When zircon scandium vanadate (under biaxial strain of +3% in the (110) plane, other dimensions fixed) is calculated with DFT-HSE06, the calculated smallest direct gap is 4.103 eV and the mean in-plane stress, positive in tension is 9.822 GPa. In experiments on unstrained ScVO4 (I41/amd), the optical gap is 3.49 eV (77 K, lowest band of the luminescence excitation spectrum).